Calculations on Ta₄AlC₃ MAX phase (10-11) with r2SCAN yield a γ_surf of 2.47 J m⁻².

With r2SCAN, we obtain for Ta₅Mo₂C₈ [I4/mmm] a magnetization M of 0.00 μB per atom.

With r2SCAN, we obtain for InTaF₆ [Ia-3] a bulk modulus of 17 GPa.

With r2SCAN+rVV10, we obtain for Ba2CuO3 [Immm] a V/N of 16.8 A^3/atom.

With r2SCAN, we obtain for CoAl₃O₆ [P2] a magnetization M of 0.00 μB per atom.

With PBEsol against the same mixture relaxed again, we obtain for Hf₄Zr₁₆O₃₇S [P1] (compare: mixture) a PBEsol decomposition energy ΔE_decomp (compound minus competing-phase mixture) of 94 meV per atom.

Calculations on Zn₃Se₂S [P3m1] with DD-r2SCANH with spin-orbit coupling yield a calculated bandgap of 2.89 eV.

With r2SCAN, we obtain for TiNi5Pt5ZnAl8 [I-4] a V/N of 13.3 A^3/atom.

With r2SCAN, we obtain for LiBiSe₂ [Fd-3m] a formation energy of -0.82 eV/atom.

With r2SCAN, we obtain for BaZn₂N₂ [Pnma] a theoretical density of 6.86 g cm⁻³, an energy relative to competing phases of 154 meV per atom and an atomisation energy per atom of 3.19 eV/atom.

With r2SCAN, we obtain for Nb₂SiCAs₂ [P-4m2] a magnetization M of 0.00 μB per atom.

With r2SCAN+U+rVV10, we obtain for the (211) surface of SnWO4 [P213] a γ_surf of 0.45 J m⁻².

Calculations on CsNi₃In₅ [P6/mmm] with r2SCAN+rVV10 yield a V/N of 25.5 A^3/atom.

Calculations on Al16P8I13Br11 [P1] with r2SCAN yield a formation energy of -0.87 eV/atom.

Calculations on ZrAu (001) [P4/nmm] with LDA yield a γ_surf of 1.72 J m⁻².

With r2SCAN+rVV10, we obtain for CaMgBe2Te4 [I-4] a bulk modulus of 39 GPa.

With r2SCAN, we obtain for the (001) surface of Hf2GaAl [Amm2] a γ_surf of 1.76 J m⁻².

Calculations on the (10-10) surface of LiNiSn [P63/mmc] (no spin) with r2SCAN yield a WF of 2.96 eV.

Calculations on AgAu2Sc2InO6 [C2/m] with r2SCAN yield a V/N of 14.1 A^3/atom.

Calculations on the (100) surface of Zn26CrO27 [Fm-3m] with r2SCAN yield a γ_surf of 0.76 J m⁻².

Calculations on Mn₃Pd₂ [Pmmm] with r2SCAN+rVV10 yield a theoretical density of 8.60 g cm⁻³, an energy relative to competing phases of 31 meV per atom, an atomisation energy per atom of 4.26 eV/atom and an electronic density of states at the Fermi level N(EF) of 0.47 per eV per atom.

Calculations on Ca₇NdAl₄Ta₄O₂₄ [P1] with r2SCAN+U yield a formation energy of -3.43 eV/atom.

With HSE06, we obtain for orthorhombic perovskite GdGaO₃ a calculated minimum vertical gap between the valence and conduction bands of 5.73 eV.

Calculations on BaCu₄Al [Cmmm] with r2SCAN yield a theoretical density of 6.59 g cm⁻³, an energy relative to competing phases of 112 meV per atom, an atomisation energy per atom of 3.57 eV/atom and an electronic density of states at the Fermi level N(EF) of 0.43 per eV per atom.

Calculations on AcCoC₂ [Amm2] with r2SCAN yield a bulk modulus of 133 GPa.

Calculations on V_{O}⁰ in NiScO₃ [P2₁/c] (O-rich) with r2SCAN yield an E_form of 2.74 eV.

Calculations on Ti₃Mo₂Tc₂ (131) [Cmcm] with r2SCAN yield a γ_surf of 2.79 J m⁻².

With HSE06, we obtain for Sr₃ZrO₅ [P4/mbm] a calculated bandgap of 5.11 eV.

Experiment gives Li3VO4 (Pmn21) an optical gap of 3.87 eV (single crystal, UV-visible transmission edge). With HSE06, we obtain for Li₃VO₄ [I-42m] a calculated bandgap of 5.74 eV.

With r2SCAN+rVV10, we obtain for RbLi₂Sc₃O₆ [P-3m1] a magnetization M of 0.00 μB per atom.

With r2SCAN+U+rVV10, we obtain for MgMo3F20 [P-3] a V/N of 12.8 A^3/atom.

With r2SCAN, we obtain for EuIn2Ga8HfF36 [C2] a V/N of 13.0 A^3/atom.